- KBiS2 (P-3m1): DFT (PBEsol) volume 26.9 Å^3/atom [experiment: KBiS2 (R-3m): volume = 27.18 Å³/atom (293 K, diffraction)]
- Sb2OSSe (C2/m): r2SCAN+D3(BJ)-ATM volume 23.0 Å^3/atom
- half-Heusler ZrPtPb: MS1 volume 22.2 Å^3/atom
- CaInAlCl$_{4}$F$_{2}$ (C2, no. 5): WC volume 24.2 Å^3/atom
- TaV$_{2}$ (I4/mmm, no. 139): SCAN+rVV10 volume 14.6 Å^3/atom [experiment: TaV2 (Fd-3m): volume = 15.29 Å³/atom (diffraction)]
- Al$_{4}$As$_{3}$Bi (P$\bar{4}$3m, no. 215): PET-OMAD-S (machine-learned potential) volume 24.9 Å^3/atom
- Al$_{2}$Se$_{3}$ (Imm2, no. 44): PET-OMAD-S (machine-learned potential) volume 24.5 Å^3/atom [experiment: Al2Se3 (Cc): volume = 24.63 Å³/atom (diffraction)]
- AlB2-type BaGa$_{2}$: rev-vdW-DF2 volume 29.3 Å^3/atom
- ZrAuAg$_{4}$ (P6/mmm, no. 191): r2SCAN+SOC volume 18.1 Å^3/atom
- ZrVSi (P4/nmm, no. 129): DFT (PBEsol) volume 15.9 Å^3/atom [experiment: volume = 16.41 Å³/atom (diffraction)]
- HfZrSe2Te2 (P-3m1): r2SCAN+rVV10 volume 28.0 Å^3/atom
- Sn$_{4}$CdSeTe$_{4}$ (R3m, no. 160): HSE12 volume 31.1 Å^3/atom
- InGaPSb (Pmm2): PET-OMat-S (machine-learned potential) volume 28.2 Å^3/atom
- GeSi13 (R3m): r2SCAN meta-GGA volume 20.3 Å^3/atom
- AlB2-type TiB2 (P6/mmm), -0.75% uniaxial strain along [11-20]: r2SCAN+rVV10 volume 8.5 Å^3/atom [experiment: unstrained TiB2 (P6/mmm): volume = 8.59 Å³/atom (diffraction)]
- Sc$_{6}$O (P$\bar{3}$1m, no. 162), at a pressure of 0.5 GPa: HSE06 hybrid DFT volume 21.0 Å^3/atom